Q: What does DFT (r2SCAN) give for Ni3Hf (space group Pm-3m)?
A: The formation energy from the elements is -0.47 eV atom⁻¹.
Experiment gives Ni3Hf (P63/mmc) a formation enthalpy of -200 kJ/mol, or -0.52 eV per atom.

Task: estimate the PET-MAD-S 1.6 (machine-learned potential) result for ordered Ca2CuSb0.5As0.5Bi (space group Cm).
Answer: lowest zone-center optical phonon frequency (negative if imaginary) 46.11 cm^-1

Q: What does PET-MAD-S 1.6 (machine-learned potential) give for Cd3BeS2Se2 (space group R3m) (remark: without LO-TO splitting)?
A: The highest Γ-point phonon frequency is 376 cm^-1.

Task: estimate the rMS-RPBEl result for Bi4TeSO12 (space group C222) (remark: doubtful).
Answer: hole conductivity effective mass (directional harmonic mean) 1.782 m_e

Q: What does DD-r²SCANH give for Ga4Se3S (space group P63mc) (+1.2% biaxial strain in the (0001) plane)?
A: The theoretical direct band gap is 2.040 eV.

Q: What does vdW-DF-C09 give for MoZrN (space group P31m) (remark: doubtful: it includes the strain energy of another functional's geometry)?
A: The formation energy from the elements is -1.17 eV atom⁻¹.

Q: What does DFT (r2SCAN) give for LaGaSiN (space group P4/nmm)?
A: The D(E) averaged from about 0.2 eV below to about 0.2 eV above E_F is 0.352 states/eV per atom.

Task: estimate the DFT-PBEsol result for NiMg2 (space group I4/mcm) (remark: without LO-TO splitting).
Answer: highest Γ-point phonon frequency 290 cm^-1

Q: What does r²SCAN+D3(BJ) give for CsNaCdSe2 (space group I-4m2)?
A: The formation energy from the elements is -1.17 eV atom⁻¹.

Q: What does DFT (r2SCAN) give for ordered Cd0.2Hg0.8S (space group I-4)?
A: The formation energy from the elements is -0.35 eV atom⁻¹.

Q: What does DFT (r2SCAN) give for Sr4SnP (space group P4/mmm)?
A: The (ρλ)_c is 32.79 10⁻¹⁶ Ω m².

Q: What does DFT-PBEsol give for HgZnMgO3 (space group P2/m) (remark: doubtful)?
A: The static ε_r is 15.3.

Q: What does r²SCAN+D4 give for AuSr2LiO4 (space group P4/mmm)?
A: The theoretical direct band gap is 1.718 eV.

Q: What does DFT (r2SCAN) give for YGeS (space group P4/nmm)?
A: The D(E) averaged from about 0.2 eV below to about 0.2 eV above E_F is 0.320 states/eV per atom, the shear modulus (VRH average) is 56.28 GPa, the polycrystalline Young's modulus (Hill) is 138.8 GPa, the elastic constant C11 is 186.3 GPa, the elastic constant C12 is 51.16 GPa and the elastic constant C13 is 38.41 GPa.

Q: What does DFT-PBEsol give for Ga3MgCa (space group I-4m2)?
A: The bulk resistivity at room temperature is 15.3 uOhm cm.

Q: What does DFT-PBEsol give for RuMo2Nb3 (space group P4/mmm)?
A: The volume is 16.0 Å3/atom.

Q: What does PET-MAD-S 1.6 (machine-learned potential) give for GaIn5N6 (space group P3m1)?
A: The formation energy from the elements is -0.18 eV atom⁻¹.

Task: estimate the GFN1-xTB (tight binding) result for anatase TiO2 (space group I41/amd).
Answer: volume 10.2 Å3/atom
As measured, it has a volume of 11.35 Å³/atom (298 K, diffraction).

Task: estimate the HISS+SOC result for AlAu3Pd4 (space group I4/mmm) (with the lattice vectors of Pd4Zn3Al).
Answer: D(E) averaged from about 0.2 eV below to about 0.2 eV above E_F 0.172 states/eV per atom

Q: What does BLYP give for Li2KAs (space group R3m) (remark: doubtful)?
A: The hole conductivity effective mass (directional harmonic mean) is 0.533 m_e.

Task: estimate the DFT (LDA) result for L12 Ni3Sn (space group Pm-3m).
Answer: lowest zone-center optical phonon frequency (negative if imaginary) 148.4 cm^-1

Task: estimate the DFT (LDA) result for ScInCdAl (space group Pmmm).
Answer: D(E) averaged from about 0.2 eV below to about 0.2 eV above E_F 0.357 states/eV per atom

Q: What does DFT (r2SCAN) give for InAl3N2P2 (space group P3m1)?
A: The lowest zone-center optical phonon frequency (negative if imaginary) is 55.60 cm^-1.

Q: What does vdW-DF-cx give for NbTl2RbSe4 (space group I-42m)?
A: The volume is 31.8 Å3/atom.

Q: What does rVV10 give for SrBi2O4 (space group R-3m) (+4.5% uniaxial strain along [11-20], other dimensions held) (remark: without LO-TO splitting)?
A: The highest Γ-point phonon frequency is 634 cm^-1.

Q: What does PET-OMAD-S (machine-learned potential) give for Ge?
A: The shear modulus (VRH average) is 39.44 GPa, the polycrystalline Young's modulus (Hill) is 97.97 GPa, the elastic constant C11 is 101.6 GPa, the elastic constant C12 is 44.11 GPa, the elastic constant C44 is 48.73 GPa and the Hill-averaged Poisson ratio is 0.242.
As measured, it has a shear modulus of 56.46 GPa, a Young's modulus of 131.7 GPa (298 K), a C11 of 129 GPa (cubic, single crystal, 298 K), a C12 of 48.3 GPa (single crystal, 298 K, adiabatic), a C44 of 67 GPa (single crystal, 293 K, ultrasonic) and a Poisson's ratio of 0.278 (cubic).

Q: What does PBEsol+D3(BJ) give for ordered ZnGeP0.5As1.5 (space group C2)?
A: The volume is 21.1 Å3/atom.

Task: estimate the PET-OMAD-S (machine-learned potential) result for TiTaSi2C4 (space group P3m1) (remark: without LO-TO splitting).
Answer: highest Γ-point phonon frequency 812 cm^-1

Task: estimate the hybrid DFT (HSE06) result for LaSrAsS (space group R3m) ([11-20], [0001] shear strain component = +5.4%).
Answer: theoretical band gap 1.28 eV

Q: What does DFT (r2SCAN) give for ZrMg2N2 (space group P-3m1) (ε_[0001] = -3%, uniaxial)?
A: The volume is 13.3 Å3/atom.

Q: What does r²SCAN+D3(BJ)-ATM give for BiSc2NaO6 (space group R3)?
A: The effective mass of electrons is 0.74 m_e.

Q: What does DFT (r2SCAN) give for Ga4SiO8 (space group C2/m) ((001) in-plane biaxial strain of +3%)?
A: The theoretical direct band gap is 2.970 eV.